Computed values

K3Mo2Cl12 in P2 was studied in r2SCAN+U+rVV10, where its largest local moment equals 1.40 μ_B, its magnetisation μ_0M equals 0.00 T and its ferromagnetic stabilization energy relative to the lowest competing magnetic order equals -2 meV per magnetic atom.
Within r2SCAN, orthorhombic ZnPtMn3 in P212121, No. 19 is found to have a largest local moment of 4.00 μ_B, a magnetisation μ_0M of 0.00 T, an unsigned degree of spin polarisation at E_F of 0.0 % and a ferromagnetic stabilization energy relative to the lowest competing magnetic order of -120 meV per magnetic atom.
tetragonal CmB2C2 in P4/mbm, No. 127 was studied in r2SCAN, where its largest local moment equals 6.62 μ_B, its magnetisation μ_0M equals 0.00 T, its unsigned degree of spin polarisation at E_F equals 0.0 % and its ferromagnetic stabilization energy relative to the lowest competing magnetic order equals -25 meV per magnetic atom.
triclinic Cu2Li5Na2Cl11 in P-1, No. 2 was studied in r2SCAN (remark: the magnetic order is undecided), where its largest local moment equals 0.58 μ_B, its magnetisation μ_0M equals 0.06 T and its ferromagnetic stabilization energy relative to the lowest competing magnetic order equals 0.0 meV per magnetic atom.
Sr2TaMoO6 in P21/m was studied in r2SCAN, where its largest local moment equals 1.32 μ_B, its magnetisation μ_0M equals 0.00 T and its ferromagnetic stabilization energy relative to the lowest competing magnetic order equals -300.8 meV per magnetic atom.
Within r2SCAN+U+rVV10, LiTl2FeCl6 in P4/mbm is found to have a largest local moment of 3.97 μ_B, a magnetisation μ_0M of 0.00 T and a ferromagnetic stabilization energy relative to the lowest competing magnetic order of -137 meV per magnetic atom.
Within r2SCAN+U, Mg3FeO4 in C2/m is found to have a largest local moment of 3.41 μ_B, a magnetisation μ_0M of 0.00 T and a ferromagnetic stabilization energy relative to the lowest competing magnetic order of -10 meV per magnetic atom.
Within r2SCAN, trigonal Ag4Mn in P-3m1, No. 164 is found to have a largest local moment of 4.19 μ_B, a magnetisation μ_0M of 0.00 T, an unsigned degree of spin polarisation at E_F of 0.0 % and a ferromagnetic stabilization energy relative to the lowest competing magnetic order of -120 meV per magnetic atom.
Within r2SCAN, rhombohedral AlMn2GeTe6 in R3, No. 146 is found to have a largest local moment of 4.02 μ_B, a magnetisation μ_0M of 0.28 T, an unsigned degree of spin polarisation at E_F of 100 % and a ferromagnetic stabilization energy relative to the lowest competing magnetic order of 52 meV per magnetic atom.
Within r2SCAN, monoclinic OsRuBaO6 in P2/m, No. 10 is found to have a largest local moment of 1.32 μ_B and a magnetisation μ_0M of 0.00 T.
Within r2SCAN+U, monoclinic TiIn2CuO6 in P21/c, No. 14 is found to have a largest local moment of 0.59 μ_B, a magnetisation μ_0M of 0.00 T and a ferromagnetic stabilization energy relative to the lowest competing magnetic order of -93 meV per magnetic atom.
TlMnFeS3 in C2221 was studied in r2SCAN, where its largest local moment equals 3.55 μ_B, its magnetisation μ_0M equals 0.00 T and its ferromagnetic stabilization energy relative to the lowest competing magnetic order equals -546 meV per magnetic atom.
Within PBEsol, UPt2Ge2 in P4/nmm is found to have a largest local moment of 2.16 μ_B, a magnetisation μ_0M of 0.00 T, an unsigned degree of spin polarisation at E_F of 0.0 % and a ferromagnetic stabilization energy relative to the lowest competing magnetic order of -18 meV per magnetic atom.
In the lab, VMoO5 (P4/n) shows an ordered moment of 0.41 μB (for V, 2 K, neutron powder diffraction). Within r2SCAN+U+rVV10, VMoO5 in P4/n is found to have a largest local moment of 0.67 μ_B, a magnetisation μ_0M of 0.00 T and a ferromagnetic stabilization energy relative to the lowest competing magnetic order of -8 meV per magnetic atom.
Within PBE, Heusler VFe2Si is found to have a largest local moment of 0.82 μ_B, a magnetisation μ_0M of 0.00 T, an unsigned degree of spin polarisation at E_F of 0.0 % and a ferromagnetic stabilization energy relative to the lowest competing magnetic order of -18 meV per magnetic atom.
RbKCrCl4 in P21 was studied in r2SCAN+rVV10, where its largest local moment equals 3.41 μ_B, its magnetisation μ_0M equals 0.00 T and its ferromagnetic stabilization energy relative to the lowest competing magnetic order equals -1.9 meV per magnetic atom.